{"compound": "CsFeMo2O8", "space_group": "C2/m", "method": "r²SCAN+U", "largest site-resolved magnetic moment [Bohr magnetons]": 4.04, "μ0M [T]": 0.00, "energy of the lowest non-ferromagnetic order relative to the ferromagnetic state [meV per magnetic atom]": -3}
{"compound": "V5F18", "space_group": "C2/m", "method": "r²SCAN+U", "remark": "the magnetic order is undecided", "largest site-resolved magnetic moment [Bohr magnetons]": 1.53, "μ0M [T]": 0.14, "energy of the lowest non-ferromagnetic order relative to the ferromagnetic state [meV per magnetic atom]": 0.0}
{"compound": "Cr3TeI7", "space_group": "P3m1", "method": "r²SCAN+rVV10", "largest site-resolved magnetic moment [Bohr magnetons]": 3.13, "μ0M [T]": 0.29, "energy of the lowest non-ferromagnetic order relative to the ferromagnetic state [meV per magnetic atom]": 3}
{"compound": "CuFeTeS", "space_group": "I2_12_12_1", "method": "DFT-r2SCAN", "largest site-resolved magnetic moment [Bohr magnetons]": 3.30, "μ0M [T]": 0.00, "energy of the lowest non-ferromagnetic order relative to the ferromagnetic state [meV per magnetic atom]": -282.6}
{"compound": "Gd2Ti5Te12", "space_group": "P-3", "method": "r²SCAN+rVV10", "largest site-resolved magnetic moment [Bohr magnetons]": 7.03, "μ0M [T]": 0.00, "Fermi-level spin polarization magnitude [%]": 0.0, "energy of the lowest non-ferromagnetic order relative to the ferromagnetic state [meV per magnetic atom]": -11}
{"compound": "AgPdCrF6", "space_group": "P4_2nm", "method": "r²SCAN+U", "largest site-resolved magnetic moment [Bohr magnetons]": 2.44, "μ0M [T]": 0.00, "energy of the lowest non-ferromagnetic order relative to the ferromagnetic state [meV per magnetic atom]": -4}
{"compound": "FeF4", "space_group": "I4/m", "method": "r²SCAN+U+rVV10", "largest site-resolved magnetic moment [Bohr magnetons]": 3.20, "μ0M [T]": 0.00, "energy of the lowest non-ferromagnetic order relative to the ferromagnetic state [meV per magnetic atom]": -59.5}
{"compound": "LiMnGaF7", "space_group": "P-1", "method": "r²SCAN+U", "largest site-resolved magnetic moment [Bohr magnetons]": 3.24, "μ0M [T]": 0.00, "energy of the lowest non-ferromagnetic order relative to the ferromagnetic state [meV per magnetic atom]": -1}
{"compound": "SrEuNb2O6", "space_group": "Imm2", "method": "DFT-r2SCAN", "largest site-resolved magnetic moment [Bohr magnetons]": 6.74, "μ0M [T]": 0.62, "Fermi-level spin polarization magnitude [%]": 7, "energy of the lowest non-ferromagnetic order relative to the ferromagnetic state [meV per magnetic atom]": 0.0}
{"compound": "LiMnTiI6", "space_group": "P312", "method": "r²SCAN+U+rVV10", "remark": "the magnetic order is undecided", "largest site-resolved magnetic moment [Bohr magnetons]": 4.62, "μ0M [T]": 0.23, "energy of the lowest non-ferromagnetic order relative to the ferromagnetic state [meV per magnetic atom]": 0.0}
{"compound": "U2Pt2In", "space_group": "P4/mbm", "method": "DFT-r2SCAN", "remark": "the magnetic order is undecided", "largest site-resolved magnetic moment [Bohr magnetons]": 2.17, "μ0M [T]": 0.00, "Fermi-level spin polarization magnitude [%]": 0.0, "energy of the lowest non-ferromagnetic order relative to the ferromagnetic state [meV per magnetic atom]": -10}
{"compound": "Rb2CrBr4", "space_group": "Cmce", "method": "r²SCAN+rVV10", "remark": "the magnetic order is undecided", "largest site-resolved magnetic moment [Bohr magnetons]": 3.57, "μ0M [T]": 0.20, "energy of the lowest non-ferromagnetic order relative to the ferromagnetic state [meV per magnetic atom]": 0.0}
{"compound": "CaMn2Bi2", "space_group": "P2_1/m", "method": "DFT-r2SCAN", "largest site-resolved magnetic moment [Bohr magnetons]": 4.36, "μ0M [T]": 0.00, "energy of the lowest non-ferromagnetic order relative to the ferromagnetic state [meV per magnetic atom]": -127, "lab value": "CaMn2Bi2 (trigonal CaAl2Si2-type, P-3m1): ordered moment = 3.85 μB (for Mn, neutron diffraction)"}
{"compound": "GdPd2Cd", "space_group": "Fm-3m", "method": "DFT-r2SCAN", "largest site-resolved magnetic moment [Bohr magnetons]": 7.06, "μ0M [T]": 0.00, "Fermi-level spin polarization magnitude [%]": 0.0, "energy of the lowest non-ferromagnetic order relative to the ferromagnetic state [meV per magnetic atom]": -6}
{"compound": "Sc2TiMnC4", "space_group": "Immm", "method": "DFT-PBE", "largest site-resolved magnetic moment [Bohr magnetons]": 1.27, "μ0M [T]": 0.17, "Fermi-level spin polarization magnitude [%]": 7, "energy of the lowest non-ferromagnetic order relative to the ferromagnetic state [meV per magnetic atom]": 12}
{"compound": "MnZrF6", "space_group": "P6_3/mmc", "method": "DFT-r2SCAN", "largest site-resolved magnetic moment [Bohr magnetons]": 4.25, "μ0M [T]": 0.00, "energy of the lowest non-ferromagnetic order relative to the ferromagnetic state [meV per magnetic atom]": -1}